DFT results

| crystal | space group | system | functional | remark | result | measured |
|---|---|---|---|---|---|---|
| BaLa₂CdO₅ | #140 | - | r2SCAN | - | density 6.83 g/cm³; energy above competing phases 52 meV/atom; cohesive energy 5.70 eV/atom | - |
| RbLuO₂ | #166 | - | HSE06 | - | theoretical band gap 5.0 eV | - |
| TiV₂Ru₅Ge₂ | #129 | - | r2SCAN | - | largest atomic moment 1.14 μB; magnetisation 0.00 T; size of the spin polarisation at Fermi level 0.0 %; lead of parallel spins over the best other order -33 meV per magnetic atom | - |
| BaAl₃ | #63 | compare: mixture | PBEsol against the same mixture | - | energy in PBEsol above the mixture of its competing phases 34 meV per atom | - |
| fluorite-type platinum dialuminide | #225 | (111) surface | r2SCAN | - | surface energy 1.3 J/m² | - |
| Ni₄ZnSb₂ | #160 | - | r2SCAN | - | density 9.07 g/cm³; energy above competing phases 90 meV/atom; cohesive energy 3.72 eV/atom; states at Fermi level 0.58 per eV per atom | - |
| BaThPt2 | Pmmn | - | r2SCAN | - | theoretical band gap 0.0 eV | - |
| Ti₄Rh₂Ga₁₆H | #107 | non-spin-polarized | r2SCAN | - | formation energy -0.3 eV per atom | - |
| PdCuPb | #194 | - | r2SCAN+rVV10 | - | density 12.32 g/cm³; energy above competing phases 200 meV/atom; cohesive energy 3.89 eV/atom; states at Fermi level 0.39 per eV per atom | - |
| SrYPd₂ | #146 | interstitial H (Hᵢ) | LDA | - | binding energy of one added H atom 0.82 eV; volume that one added H atom takes up -5.9 Å³; change of the cell's net moment with one H atom added 0.00 μB | - |
| Ni₃GaTe₂ | #194 | (0001) surface | PET-MAD, on a structure that it relaxed and DFT didn't | - | adsorption energy of H by a learned potential, which relaxed the structure 0.50 eV; adsorption energy of CH3 by a learned potential, which relaxed the structure 1.49 eV; adsorption energy of H less that of CH3 by a learned potential, which relaxed the structure -0.99 eV | - |
| EuHBr | P4/nmm | - | r2SCAN | - | volume 21 Å³ per atom | - |
| Al2O3: α-Al2O3 with 1 Mg and 2 H added, and 1 Al removed, in charge state +1, structure c34080 | - | - | Our DFT code (PBEsol) | - | energy from the start -0.23 eV | - |
| Si2O3Cl2 | C2 | - | optB86b-vdW | - | theoretical excess of a free layer's least direct gap over its band gap 0.00 eV; depth of a free layer's highest filled level below the vacuum's 8.35 eV; step in the vacuum level across a free layer 0.00 eV; theoretical excess of a free layer's band gap over the crystal's 0.36 eV; net moment of a free layer 0 μB per nm² | - |
| +0.5%-strained HS–Si(O)–O–Si–NH₂ dimer surface | - | - | VASP (PBE, half hole) | - | Si 2p shift of the right atom 1.26 eV | - |
| PtPb | #194 | (10-10) surface | r2SCAN+rVV10 | - | surface energy 1.0 J/m² | - |
| Ba₂Pt₂Al | #71 | - | PBE | - | density 8.53 g/cm³; energy above competing phases 60 meV/atom; cohesive energy 4.41 eV/atom; states at Fermi level 0.50 per eV per atom | - |
| RbGaH2 | Pnma | - | r2SCAN | - | volume 20 Å³ per atom | volume 19.94 Å³/atom (298 K, diffraction) |
| W₂Si₃ | #139 | - | r2SCAN | - | volume 14 Å³ per atom | - |
| Pd₆P | #139 | (101) surface | r2SCAN | - | surface energy 1.6 J/m² | - |
| RbBiF₄ | #11 | - | PET-MAD, harmonic (on a structure that the potential relaxed and DFT didn't) | - | lowest optical phonon at Γ (negative if imaginary) by a learned potential -45 cm⁻¹; highest phonon at Γ without the LO shift by a learned potential 415 cm⁻¹; lowest phonon among the waves that double the cell (negative if imaginary) by a learned potential -42 cm⁻¹; most imaginary phonon (negative, or 0 if there is none) by a learned potential -45 cm⁻¹; top of the phonon spectrum by a learned potential 446 cm⁻¹ | - |
| Sc₂O₂Se | #139 | - | r2SCAN+rVV10 | - | theoretical band gap 1.5 eV | - |
| MnBrCl | #25 | - | r2SCAN+rVV10 | - | largest atomic moment 4.22 μB; magnetisation 0.00 T; lead of parallel spins over the best other order -78.5 meV per magnetic atom | - |
| 10^20.11 cm⁻³ Ga-doped Ge–50 at.% Si grown at a temperature of 720 °C | - | - | VASP (PBEsol with hybrid band edges) | - | log10 of the holes per cm³ 20.11; acceptor level 0.0256 eV; supersaturation 0.0863 eV | - |
| LaTaC₂ | #166 | - | r2SCAN | - | density 9.78 g/cm³; energy above competing phases 193 meV/atom; cohesive energy 7.08 eV/atom; states at Fermi level 0.25 per eV per atom | - |
| TcNi₃Ge₄ | #6 | (011) surface | PET-MAD | - | transition-state energy for splitting H2 by a learned potential, which relaxed the structures -0.72 eV; adsorption energy of whole H2 by a learned potential, which relaxed the structures -0.74 eV; energy of H2's fragments side by side by a learned potential, which relaxed the structures -0.83 eV | - |
| tetragonal Ruddlesden-Popper Sr₃Hf₂O₇ | - | - | r2SCAN | - | bulk modulus 146 GPa | - |
| ZrNiGa | P-62m | - | r2SCAN | - | density 7.82 g/cm³; cohesive energy 5.09 eV/atom; states at Fermi level 0.29 per eV per atom | - |
| RhBi2 | Fm-3m | - | PBE | - | magnetic moment 0.0 μB per atom | - |
| Bi-doped Ir Σ5(310) grain boundary | - | - | Our DFT code (PBE) | - | boundary energy -0.198 J/m²; segregation energy -2.59 eV per solute; segregation energy of the least bound solute -2.59 eV; boundary expansion 1.31 Å | - |
| BaPdAs | P63/mmc | (10-12) surface | r2SCAN+rVV10 | - | work function 3.5 eV | - |
| Dy3RuPt2Sn3 | P-62m | - | r2SCAN | 4f levels left out | theoretical band gap 0.0 eV | - |